Computed values

[DFT (r2SCAN)] rhombohedral CaLi4MgSi2 (R3m, #160), -2% biaxial strain in the (0001) plane: theoretical bandgap = 0.0 eV
[HSE06@PBE] rutile GeO2 (P4_2/mnm, #136), +1.6% uniaxial strain along [100]: theoretical bandgap = 3.4 eV [experiment: unstrained GeO2 (rutile, P42/mnm): band gap 4.68 eV (10 K, optical absorption)]
[RPBE] orthorhombic Ga2In2SeTe3 (Fmm2, #42), -3% biaxial strain in the (100) plane (remark: doubtful: the gap is so narrow that the bands may be crossed or inverted): theoretical bandgap = 0.1 eV
[LAK] orthorhombic HfS4Sn (Imma, #74): theoretical bandgap = 1.1 eV